Simulation summary

- Sr2CdO3 (strontium cadmium oxide) (space group I4/mmm), at 4 GPa: HSE06+BSE refractive index at 589 nm with excitons 2.224
- BaMnGe (space group P4/nmm): PBEsol+SOC calculated band gap 0.00 eV
- Pb2GeSn (space group P3m1): r²SCAN density 7.136 g/cm³, mean distance to the nearest neighbour 2.790 Å, lattice constant a 4.614 Å, lattice constant c 15.29 Å, mean distance from the Pb site to its 4 nearest neighbours 2.855 Å
- CaCo2SiP (space group I4mm): r²SCAN resistivity times mean free path, ρλ (along c) 13.79 10⁻¹⁶ Ω m²
- MoSi3C4 (space group P3m1): r²SCAN+SOC (remark: doubtful: it includes the strain energy of another functional's geometry) formation energy -0.06 eV per atom
- dinickel boride (space group I4/mcm), -1% biaxial strain in the (001) plane: HSE lowest optical phonon at the zone centre (negative if imaginary) 128.5 cm⁻¹
- PtCuZn4 intermetallic (space group C2/m): vdW-DF3-opt1 volume 13.4 Å³ per atom
- Y4Si3GeO14 (space group Pm): r²SCAN volume 13.1 Å³ per atom
- CsCO3 (space group R-3c): TM volume 23.0 Å³ per atom
- wurtzite CdS (space group P63mc), +1% uniaxial strain along [0001]: HSE calculated band gap 2.18 eV; vs experiment: unstrained CdS (greenockite, P63mc): band gap = 2.4 eV
- Cd2Pd3Si (space group R-3m): r²SCAN lattice constant a 5.517 Å, lattice constant c 11.23 Å, density 9.625 g/cm³, mean distance to the nearest neighbour 2.567 Å, mean distance from Cd to its 16 nearest neighbours 3.093 Å
- CuAgCdSnS2Se2 (space group P1): PET-OMat-S (machine-learned potential) transverse speed of sound in a polycrystal 1.838 km/s, elastic Debye temperature 210.1 K
- W2CoRu5 (space group I4/mmm): PET-OMat-S (machine-learned potential) elastic constant C44 206.5 GPa, highest zone-centre vibration of the computed cell 253.6 cm⁻¹, Poisson's ratio (Hill average) 0.278, longitudinal speed of sound in a polycrystal 5.951 km/s, transverse speed of sound in a polycrystal 3.300 km/s, elastic Debye temperature 454.5 K
- cobalt monoboride (space group P6_3/mmc), on the lattice of PtB: GGA-PBEsol density of states within about 0.2 eV of the Fermi level 0.562 states/eV per atom, mean Fermi velocity 1.713 10⁵ m/s, largest spin moment on one atom 0.000 μB
- Mg3Nb2O8 (space group C2/m), -4.5% uniaxial strain along [001], other dimensions held: HSE (remark: without LO-TO splitting) highest zone-center phonon 893 cm⁻¹
- NaRhS2 (space group P-3m1), +2% uniaxial strain along [11-20], other dimensions held: GGA-PBEsol (remark: doubtful) mean electronic relative permittivity 11.55, long-wavelength refractive index (mean over directions) 3.398
- AuCuInGaTe4 (space group I-4): r²SCAN volume 30.2 Å³ per atom
- zincblende SiGe (space group F-43m): GGA-PBEsol mean lattice thermal conductivity at 300 K 113.1 W/(m K), mean lattice thermal conductivity at 300 K with a single isotope of each element 156.4 W/(m K)
- NaTe (sodium telluride) (space group P6_3/mmc): r²SCAN calculated band gap 0.00 eV
- WSn3S6Te2 (space group P3m1): rVV10 lowest optical phonon at the zone centre (negative if imaginary) -86.52 cm⁻¹
- hcp Pt (space group P63/mmc): EAM (force field) volume 15.2 Å³ per atom; vs experiment: Pt (Fm-3m): volume = 15.08 Å³/atom (diffraction)
- HfRuAl2 intermetallic (space group F-43m), on the lattice of TiRuAl2: HSEsol calculated band gap 0.66 eV
- Sn2Pb2S2TeSe (space group Pm): r²SCAN+rVV10 hole mass (harmonic mean over directions) 0.417 m_e
- Pb4Cd2S3Se3 (space group C2/m): r²SCAN formation energy -0.67 eV per atom